Computed values

marcasite-type copper diselenide (100), film thickness 10.1 Å by revPBE => work function 4.76 eV
ScHf3, (0001) film, about 10 Å thick, with Zr for the outermost Hf by DFT (PBEsol) => work function 4.17 eV
Al2Cu2Pt, (001) slab, ~13 Å thick ({110} of the parent tetragonal lattice), outermost Cu replaced by Ag by AM05 => work function 3.31 eV
4Ha-niobium diselenide, two-dimensional structure, 2 layers thick by rev-vdW-DF2 => work function 5.78 eV [experimental value: NbSe2 (P63/mmc): work function 5.9 eV]
TaAs2 (tantalum diarsenide) [C2/m], (100)-oriented surface, film thickness 8.1 Å by DFT (PBEsol) => work function 4.69 eV
marcasite-type ruthenium diantimonide (100), film thickness 15.0 Å by DFT (PBE) => work function 4.54 eV
Ir3Rh (010) [C2/m], film thickness 8.1 Å by DFT (PBE) => work function 4.36 eV
PdTe2 (palladium ditelluride) [P-3m1], (10-10)-oriented surface, film thickness 17.5 Å by DFT (PBEsol) => work function 4.77 eV
MoSSe, Cl substituting for Se in a sheet, 25% Cl by BLYP (remark: doubtful) => work function 3.84 eV
fcc titanium (110), film thickness 14.3 Å by r2SCAN meta-GGA => work function 3.29 eV [experimental value: Ti (P63/mmc): work function 4.14 eV (mean of literature values, contact potential)]
CuNiTe2, (10-10) slab, thickness ≈ 7 Å, Se substituted for the outermost Te by DFT (PBE) => work function 5.09 eV
Ga3Ti, (100) slab, thickness ≈ 8 Å, Ge substituted for the outermost Ga by DFT (PBEsol) => work function 4.31 eV
C5HfNbTa2Zr (010) [Imm2], film thickness 6.8 Å by r2SCAN meta-GGA => work function 3.41 eV
Al5CoNi (010) [Cm], film thickness 7.0 Å by DFT (PBE) => work function 4.17 eV
Al6In, (100) slab, ~14 Å thick ({221} of the parent cubic lattice), outermost Al replaced by Zn by DFT-LDA => work function 4.36 eV
TiNbO4 [Cmmm], (100) surface, 13.2 Å film by DFT-LDA => work function 5.17 eV
Hf2ZrCN2 [I4/mmm], (001) surface, 6.9 Å film by DFT (PBE) => work function 2.46 eV
Mo3W (010) [Cmmm], film thickness 8.9 Å by WC => work function 4.39 eV
Ir2GaPb [P-6m2], (11-20) surface, 7.9 Å film by PW91 => work function 4.82 eV
Ge2Hf3 (100) [P4/mbm], film thickness 10.6 Å by rVV10 => work function 4.12 eV
C3Nb2Ta (001) [I4/mmm], film thickness 13.4 Å by r2SCAN meta-GGA => work function 3.43 eV
brucite-type FeH2O2, two-dimensional structure, 2 layers thick by rev-vdW-DF2 => work function 2.10 eV
WS2, Br substituting for S in a sheet, 1 in 24 by r2SCAN meta-GGA (remark: doubtful) => work function 4.04 eV
fcc copper (110), film thickness 5.0 Å by DFT (PBEsol) => work function 4.59 eV [experimental value: work function 4.48 eV (fcc, single crystal, (110) face, photoemission)]
GaInN2 (11-20) [R-3m], film thickness 4.8 Å by DFT (PBE) => work function 4.70 eV
tetragonal tungsten disilicide (101), film thickness 6.0 Å by AM05 => work function 4.89 eV [experimental value: WSi2 (I4/mmm): work function 4.7 eV (300 K)]
C2Nb3V (11-20) [P3m1], film thickness 4.6 Å by HSE06 hybrid DFT => work function 3.35 eV
CSi3, (11-20) slab, thickness ≈ 8 Å, Sn substituted for the outermost Si by DFT (PBE) => work function 4.04 eV
Ni3Pt (100) [C2/m], film thickness 8.5 Å by r2SCAN meta-GGA => work function 4.95 eV
NiPd, (100) slab, ~13 Å thick ({111} of the parent cubic lattice), outermost Pd replaced by Au by vdW-DF-C09 => work function 5.18 eV
TiSnS4 [C2/m], sheet, 2 layers by DFT (PBE) => work function 6.34 eV
Pt3Ge [C2/m], (010) surface, 7.8 Å film by DFT (PBE) => work function 4.99 eV